DFT results

PBE0 gives SrBi2O6 [P-31m] a computed smallest direct gap of 3.78 eV.
DFT-PBEsol predicts that alpha-AlCe3 has a μ_spin(Ce) of 0.00 μB.
B3LYP gives c-Zr3N4 [No. 220] a heat of formation of -1.59 eV per atom.
In the lab, Cu2Sb (P4/nmm) shows a = 3.99, c = 6.09 Å (Cu2Sb type). BEEF-vdW predicts that cuprostibite (Cu2Sb) has a lattice parameter along the a axis of 4.069 Å and a unit-cell edge length c of 6.226 Å.
Experimentally, Al6BeO10 (phase not stated) has a formation enthalpy of -1344.9 kcal/mol (298 K). MS2 gives Al6BeO10 [No. 14] a heat of formation of -3.12 eV per atom.
Measurements on Sn2S3 (Pnma) find a volume of 23.34 Å³/atom (diffraction). BEEF-vdW predicts that ottemannite Sn2S3 [Pnma] has an atomic volume of 26.1 A^3/atom.
r2SCAN0 predicts that green phase CuTm2BaO5 has a heat of formation of -3.13 eV per atom.
Experimentally, VBiO4 (C2/c) has a bulk modulus of 150 GPa. PBE+U predicts that tetragonal zircon VBiO4 has a bulk elastic modulus of 108 GPa.
Experiment gives Pb2V2O11Se2 (P-1) a volume of 14.04 Å³/atom (293 K, diffraction). BEEF-vdW predicts that Pb2V2O11Se2 [No. 2] has an atomic volume of 15.2 A^3/atom.
Measurements on HfN (Fm-3m) find a formation enthalpy of -369.3 kJ/mol (298 K). r2SCAN+D4 predicts that B1 HfN has a heat of formation of -1.95 eV per atom.
Measurements on Tm2ZnS4 (Pnma) find a band gap of 3.6 eV (olivine type). HISS gives Tm2ZnS4 [Pnma] (on the r2SCAN structure) (remark: 4f levels left out) a computed smallest direct gap of 3.83 eV.
BLYP predicts that BaFeSi4O10 [P4/ncc] has an elastic modulus C33 of 88.6 GPa, an elastic modulus C44 of 15.8 GPa and an elastic modulus C66 of 38.3 GPa.
HSE06, corrected for spin-orbit coupling gives francisite (BiCu3O8Se2Cl) a computed Eg of 3.15 eV.
LC-ωPBE predicts that Hg3AsS4Br [P63mc] (on the r2SCAN structure) has a computed smallest direct gap of 7.43 eV.
In experiments on B6O (R-3m), the shear modulus is 207 GPa (polycrystal, 99% dense, pulse-echo ultrasound) and the Young's modulus is 470 GPa (ceramic, 298 K, with <1% boron, extrapolated to zero porosity). MS2 predicts that B6O [R-3m] has a polycrystalline shear modulus G of 223 GPa, a polycrystalline elastic modulus E of 512 GPa, an isotropic transverse contraction ratio of 0.146, an elastic modulus C11 of 623 GPa, an elastic modulus C12 of 126 GPa and an elastic modulus C13 of 50.7 GPa.
revPBE+D3 predicts that spinel Cr2CoO4 [No. 227] (remark: D3 may have made this false) has a total (electronic + ionic) dielectric constant of 16.5.